Calculated properties

formula	space group	system	functional	remark	volume [Å³ per atom]	experimental value
Sc$_{2}$AlN$_{3}$ (scandium aluminum nitride)	C2/m, #12	ordered C2/m structure with 44% unlike-atom pairs	PBEsol	-	10	-
ScGaAl$_{2}$N$_{4}$ (scandium gallium aluminum nitride)	P-42m, #111	(001) plane strained biaxially by +0.8%	PET-MAD-S 1.6 (machine-learned potential)	-	12	-
CdSnO$_{2}$ (cadmium tin oxide)	P4mm, #99	external pressure of 1.5 GPa	rev-vdW-DF2	-	17	-
Y₂Re₄SnGeC₂	No. 38	-	PBEsol	-	17	-
Ga5AlAs6	P3m1	-0.8% uniaxial strain along [1-100]	PET-OMAD-S (machine-learned potential)	-	23	-
Ge$_{5}$Si$_{3}$	P3m1, #156	-	MACE-MPA-0 (machine-learned potential)	-	22	-
HfTiNbWN4	P2/m	-	PET-OMat-S (machine-learned potential)	-	11	-
MgTiO3	P4mm	at 5 GPa	PBE+U	-	12	MgTiO3 (R-3) at ambient pressure: volume = 10.25 Å³/atom (diffraction)
FeCo9	P-6m2	+4.5% uniaxial strain along [1-100]	MEAM (force field)	-	11	-
Pb$_{2}$FeNbO$_{6}$ (lead iron niobium oxide)	P4/mmm, #123	+1% [001] uniaxial strain	PBE	not the ground state	13	-
In$_{2}$AlGaS$_{6}$ (indium aluminum gallium sulfide)	P1, #1	-	r²SCAN	-	25	-
CsPt$_{2}$Se$_{3}$ (cesium platinum selenide)	R-3m, #166	-	PET-OMat-S+D3(BJ) (machine-learned potential)	-	28	-
Ca2ScNbO6	P4/mmm	-	SevenNet-0 (machine-learned potential)	-	13	-
Mo$_{2}$SiGe$_{3}$	Pm, #6	(001) plane strained biaxially by +2%	PBEsol	-	16	-
La$_{5}$Sb$_{3}$ (lanthanum antimonide)	P6$_{3}$/mcm, #193	-	PBE	-	33	-
In$_{2}$CdSiO$_{6}$	P-6m2, #187	-	PBEsol	-	13	-
SrCaRu$_{2}$O$_{6}$ (strontium calcium ruthenium oxide)	Amm2, #38	-2% [010] uniaxial strain	MACE-MPA-0 (machine-learned potential)	-	12	-
4H-germanium	-	-	RPBE	-	25	Ge (Fd-3m): volume = 22.63 Å³/atom (298 K, diffraction)
ZrGa2-type Al$_{2}$Ti	-	-	r²SCAN	-	16	volume = 16.09 Å³/atom (diffraction)
InAlN2	P3m1	-	LDA	-	13	-
MgZn$_{3}$O$_{4}$ (magnesium zinc oxide)	P-4m2, #115	-	r2SCAN+rVV10	-	12	-
AlTlCO	P6$_{3}$mc, #186	-	PBEsol	-	13	-
calcium ruthenium trioxide	Pnma, #62	+1.6% [100] uniaxial strain	CHGNet 0.3.0 (machine-learned potential)	-	12	unstrained CaRuO3 (Pnma): volume = 11.29 Å³/atom (diffraction)
CuPt-ordered In$_{2}$PAs	R3m, #160	-	PET-OMat-S (machine-learned potential)	-	28	-
NbMoTi$_{2}$Si$_{4}$ (niobium molybdenum titanium silicide)	Pmm2, #25	-	PET-MAD-S 1.6 (machine-learned potential)	doubtful: it relaxed to a cell whose proportions differ from the given one's by over 8%	15	-
ZrSiC$_{2}$	R3m, #160	-	PET-OMAD-S+D3(BJ) (machine-learned potential)	-	13	-
copper(II) aluminate	Fd-3m, #227	-	MACE-MPA-0 (machine-learned potential)	-	10	volume = 9.40 Å³/atom (diffraction)
Nb$_{2}$TiVS$_{8}$ (niobium titanium vanadium sulfide)	Cm, #8	-	PBEsol	-	21	-
Mn2ZnS3	Immm	+1.5% uniaxial strain along [001]	PBEsol	not the ground state	16	-
rutile hafnium(IV) oxide	-	-	MACE-MPA-0 (machine-learned potential)	-	13	HfO2 (P21/c): volume = 11.53 Å³/atom (diffraction)
cubic strontium titanium trioxide	Pm-3m, #221	-	r²SCAN	-	12	volume = 11.91 Å³/atom (diffraction)
BaHfFe2Si2	P4mm	-1.6% biaxial strain in the (100) plane	SevenNet-0 (machine-learned potential)	-	20	-